Sb2Te3 (Fmm2, no. 42) / r2SCAN+D3(BJ) (remark: doubtful: the gap is so narrow that the bands may be inverted) / effective mass of electrons: 0.10 m_e
C14H10P2 (P21/c) / HSE06+D3(BJ) / calculated E_gap: 3.0 eV
Cu2NiSn (P4/nmm) / GGA-PBEsol / crystal density: 9.503 g/cm³ / mean nearest-neighbor separation: 2.597 angstrom / cell length a: 3.868 angstrom / unit-cell edge length c: 7.113 angstrom / average first-shell bond length around the Cu site: 2.708 angstrom
Nb-Ag compound NbAg4 (C2/m, no. 12) / BLYP / near-Fermi-level density of states (DOS, window half-width ≈ 0.4 eV): 0.814 states/eV per atom
Pt-Ni-Zn compound Pt3NiZn (Cmcm, no. 63), opposite spins on successive (001) layers / optPBE-vdW / near-Fermi-level density of states (DOS, window half-width ≈ 0.2 eV): 0.982 states/eV per atom / maximum spin magnetic moment on a single atom: 0.486 Bohr magnetons
Hf3GeN (Cmcm, no. 63), under biaxial strain of +0.8% in the (100) plane / GGA-PBEsol / calculated E_gap: 0.0 eV
NbVS2Se2 (P-3m1, no. 164) / LDA / net magnetization: 0.0 μB/atom
Ba2LaSbO6 (Fm-3m, no. 225), in the Ba2TbSbO6 lattice / HSE / calculated E_gap: 6.1 eV
Co2Al3 (I4/mmm), at 1.5 GPa / r²SCAN / net magnetization: 0.2 μB/atom
Mg-Pt-Zn-In compound Mg2Pt2ZnIn (P-4m2, no. 115), under 4 GPa / r²SCAN / near-Fermi-level density of states (DOS, window half-width ≈ 0.2 eV): 0.389 states/eV per atom
GeS2 (P42/nmc, no. 137), under 2 GPa / rVV10 / volume: 22 A^3/atom [expt.: GeS2 (I-42d) at ambient pressure: volume = 22.88 Å³/atom (diffraction)]
Nb-Sn compound NbSn (I4/mmm, no. 139), uniaxially strained by +1.6% along [001] / r²SCAN / cell length a: 3.449 angstrom / unit-cell edge length c: 15.31 angstrom / crystal density: 7.717 g/cm³ / mean nearest-neighbor separation: 2.883 angstrom / smallest first-neighbour distance of tin: 2.927 angstrom / d_max from Sn to its first coordination shell: 3.071 angstrom
scandium nickel gallium oxide (Sc2NiGaO6) (R3, no. 146) / HSE / calculated E_gap: 0.0 eV
Mo4CuGeC2 (P-6m2) / HSE / near-Fermi-level density of states (DOS, window half-width ≈ 0.2 eV): 0.402 states/eV per atom / modulus of rigidity (Hill average): 94.66 GPa / Young's modulus (Voigt–Reuss–Hill average): 248.3 GPa / second-order elastic constant C11: 364.2 GPa / second-order elastic constant C12: 134.8 GPa / second-order elastic constant C13: 176.6 GPa
nickel titanium oxide (Ni2Ti3O8) (C2/m, no. 12) / r²SCAN / formation energy per atom: -2.6 eV atom⁻¹
V3WCN2 (Imm2, no. 44), under biaxial strain of +1.2% in the (010) plane / PET-OMAD-S (machine-learned potential) / strain energy per atom: 5.664 meV per atom / avg. in-plane stress (+ = tension): 7.544 GPa
manganese iodide (MnI2) (C2/m, no. 12) / TPSSh / net magnetization: 0.0 μB/atom
Au-Ag-Co-Zn compound Au2AgCo2Zn2 (C2/m, no. 12) / GGA-PBEsol (remark: doubtful: it relaxed to a cell whose proportions differ from the given one's by over 8%; without LO-TO splitting) / top zone-centre optical mode: 251 cm⁻¹
As4SeO7 (P-1, no. 2) / rev-vdW-DF2 / calculated E_gap: 2.0 eV
Ag2InAsS4 (Ama2) / r²SCAN / harmonic mean of the directional hole effective masses: 0.620 m_e
Ca-Pt-Hg compound Ca2Pt2Hg (Immm, no. 71) / HISS+SOC / near-Fermi-level density of states (DOS, window half-width ≈ 0.2 eV): 0.334 states/eV per atom
InSe2 (P1) / HSE / bulk modulus B: 12 GPa
strontium copper phosphide (SrCu4P3) (P4/mmm, no. 123) / MS-PBEl / volume: 15 A^3/atom
barium yttrium oxide (Ba3Y4O9) (R3, no. 146), under biaxial strain of -1.2% in the (0001) plane / GGA-PBEsol / cell length a: 5.974 angstrom / unit-cell edge length c: 25.47 angstrom / crystal density: 5.768 g/cm³ / mean nearest-neighbor separation: 2.281 angstrom / smallest first-neighbour distance of yttrium: 2.184 angstrom / d_max from Y to its first coordination shell: 2.413 angstrom [expt.: unstrained Ba3Y4O9 (R3): a = 6.11, c = 25.187 Å (293 K, X-ray and neutron powder diffraction)]
C8H6F3NO (P-1), at 1.5 GPa / evGW@r2SCAN / calculated E_gap: 6.5 eV
Ti2Ni4ZnAl (P-3m1) / r²SCAN / second-order elastic constant C33: 269.1 GPa / second-order elastic constant C44: 38.59 GPa / ν_H: 0.352 / longitudinal sound velocity v_l (polycrystalline): 5.996 km s⁻¹ / transverse sound velocity v_t of the polycrystalline aggregate: 2.865 km s⁻¹ / Debye characteristic temperature from elastic data: 407.9 K
ordered HfGe0.5Si0.5O4 (P2/m, no. 10) / MS1 / harmonic mean of the directional hole effective masses: 1.736 m_e
BeNa2GeO4 (I-4, no. 82) / SevenNet-0 (machine-learned potential) / bulk modulus B: 79 GPa
Pd-In compound Pd3In4 (C2/m, no. 12) / GGA-PBEsol / mean bond length between the Pd site and its 8 nearest neighbours: 2.761 angstrom
Be-Hf-Ta compound Be8HfTa3 (Fmmm, no. 69) / SCAN+rVV10 / volume: 12 A^3/atom
C2F6Br5SeTa (Cmc21) / r2SCAN+D3(BJ) / formation energy per atom: -1.4 eV atom⁻¹
MgSb2O6 (P-31m, no. 162) / HSE06+BSE / RI at 589 nm (incl. excitons): 1.916 [expt.: MgSb2O6 (bystromite, P42/mnm): refractive index = 1.885 (at 589 nm)]